Simulation summary

Crystal; Symmetry; Case; Theory; Remark; Result; experiment
rhombohedral PdTi2AsTe2; R-3m; -; DFT (r2SCAN); the magnetic order is undecided; "maximum local magnetic moment 0.22 μB; μ0M 0.00 T; modulus of the electron spin polarization P(EF) 0.00 %; E(lowest non-FM order) − E(FM) -1 meV per magnetic atom"; -
tetragonal AgZnBeAlTe4; I-4; -; HSE06 with spin-orbit coupling where it matters, at 300 K; -; HSE06 hole DOS mass 0.57 m_0; -
monoclinic Zn3Te2Se; Cc; -; r2SCAN+rVV10; -; K0 57 GPa; -
rhombohedral Zn3In3GaAs4Te3; R3; -; r2SCAN+rVV10; -; heat of formation -0.41 eV atom⁻¹; -
tetragonal AlN; P4/nmm; -; r2SCAN+rVV10; -; magnetic moment 0.00 μB/atom; -
gamma-GaSe; -; -; vdW-DF-cx; -; "mass density 5.05 g/cm^3; decomposition energy (negative if stable) -67 meV atom⁻¹"; GaSe (hexagonal, layered): density 5.03 g/cm³
triclinic Sr16Bi7PtSc7SnO48; P-1; -; r2SCANh; -; mass density 6.52 g/cm^3; -
V2O5; C2/m; -; hybrid DFT (HSE06); -; calculated smallest direct band-gap energy Eg,dir 3.29 eV; V2O5 (Pmmn): smallest direct gap 2.3 eV (powder, diffuse reflectance)
orthorhombic Li3InSiSe5; Pna2_1; -; r2SCAN+rVV10; -; magnetic moment 0.00 μB/atom; -
CaRh3Ga2; P6/mmm; -; DFT (r2SCAN); -; "shear elastic modulus 66 GPa; Young's modulus 172 GPa"; -
LiThNH2; P4/mmm; (001) surface; DFT (r2SCAN); -; ionization energy 4.08 eV; -
rhombohedral Ti2TaP6TeO24; R3; -; r2SCANh; -; volume 13.5 Å³ per atom; -